Calculated properties

With optB88-vdW+U, we obtain for Ta3VO10 (Pm) a m_h* (harmonic average over directions) of 2.942 m_e.

With PBE+D3(BJ), we obtain for 3R β-In2Se3 (remark: without LO-TO splitting) an ω_max(Γ) of 195 cm⁻¹. As measured, In2Se3 (3-layer polytype, R3m) has a highest zone-centre phonon of 250 cm⁻¹ (295 K, micro-Raman).

With DFT-LDA, we obtain for hexagonal Gd2O3 (P-3m1) (under uniaxial strain of +2.4% in the [0001] direction) a maximum site-projected spin moment of 6.878 Bohr magnetons.

Calculations on TaNbP2 (Imm2) with WC yield a ΔH_f of -1.06 eV/atom.

Calculations on BiTeCl (P63mc) with r²SCAN+D3(BJ) yield a computed minimum direct band gap of 1.512 eV. In experiments on BiTeCl (P63mc), the band gap is 0.7 eV (polar hexagonal layered, optical spectroscopy).

Calculations on GdCoSb (Pnma) with PBE+U yield a magnetic moment per atom of 2.10 μ_B/atom.

With PET-MAD-S 1.6 (machine-learned potential), we obtain for GeSi2O6 (C222) a volume per atom of 14.5 Å^3/atom.

Calculations on Ga6Al2TeSe7 (P3m1) (ε_biax = +0.5% in the (10-10) plane) with DFT-LDA yield a computed minimum direct band gap of 0.437 eV.

With GGA-PBE, we obtain for InGaP2 (P3m1) a ΔH_f of -0.29 eV/atom.

With GGA-PBE, we obtain for Hf3NbFe8 (P3m1) (under uniaxial strain of +0.8% in the [0001] direction) a mean strain normal to the load axis of -0.209 %.

Calculations on NbMo3C2N2 (P3m1) (-1.6% uniaxial strain along [11-20]) with DFT-LDA yield an electronic density of states near the Fermi level (within about 0.2 eV) of 0.324 states/eV per atom.

Calculations on LiAuO (I4/mmm) (lattice fixed to that of LiAgO) with MACE-MPA-0+D3(BJ) (machine-learned potential) (remark: without LO-TO splitting) yield an ω_max(Γ) of 730 cm⁻¹.

Calculations on wurtzite CdTe (P63mc) with MS2 (remark: doubtful: it includes the strain energy of another functional's geometry) yield a ΔH_f of -0.39 eV/atom. In experiments on CdTe (cubic, F-43m), the formation enthalpy is -100.8 kJ/mol (298 K).

With r²SCAN, we obtain for monoclinic ZnP2 a ΔH_f of -0.33 eV/atom. Experiment gives ZnP2 (phase not stated) a formation enthalpy of -24.3 kcal/mol (298 K).

With PET-OMat-S (machine-learned potential), we obtain for InAl4Sb5 (Cm) a volume per atom of 31.4 Å^3/atom.

With GGA-PBEsol, we obtain for Y6ScAlN8 (P2/m) a unit-cell edge length a of 5.815 angstrom, a unit cell dimension b of 3.340 angstrom, a unit cell dimension c of 11.03 angstrom, a density ρ of 5.643 g/cc, an average nearest-neighbor distance of 2.339 angstrom and an angle β between the conventional lattice vectors a and c of 99.78 °.